Crystal & Symmetry & Theory & Volume [Å³ per atom] & expt. \\
\hline
hafnium mercury fluoride (Hf$_{5}$HgF$_{2}$) & P3m1 & r2SCAN+rVV10 & 19 & - \\
2H-tantalum disulfide & P6$_{3}$/mmc & optB86b-vdW & 19 & volume = 19.18 Å³/atom (diffraction) \\
dicobalt silicide & Fm$\bar{3}$m & PBE & 12 & Co2Si (Pnma): volume = 10.89 Å³/atom (diffraction) \\
intermetallic Ag$_{2}$AuIn$_{5}$Bi & I$\bar{4}$m2 & r²SCAN & 25 & - \\
LiMg2IO6 & R3 & PBE & 11 & - \\
MnFeVTe3 & R3m & r²SCAN & 23 & - \\
potassium titanium oxide (K$_{4}$Ti$_{3}$O$_{8}$) & R$\bar{3}$m & r²SCAN & 18 & - \\
calcium magnesium nickel boride (Ca$_{2}$MgNi$_{7}$B$_{2}$) & R$\bar{3}$m & r²SCAN & 13 & - \\
Th7Sb4Te8 & Pm & r2SCAN+rVV10 & 31 & - \\
bismuth gold iodide (BiAu$_{3}$I$_{6}$) & P$\bar{1}$ & r2SCAN+rVV10 & 37 & - \\
yttrium copper silicide (Y$_{3}$Cu$_{4}$Si$_{4}$) & Immm & r²SCAN & 17 & - \\
rubidium beryllium phosphide (RbBeP) & P6$_{3}$/mmc & LAK & 23 & - \\
manganese(II) fluoride & Fd$\bar{3}$m & r²SCAN & 32 & MnF2 (P42/mnm): volume = 13.11 Å³/atom (diffraction) \\
potassium nickel phosphide (KNiP) & P4/nmm & r2SCAN+rVV10 & 25 & - \\
TlHg3SbTe5 & R-3m & r2SCAN+rVV10 & 35 & - \\
YbCo3 & R-3m & r²SCAN & 14 & - \\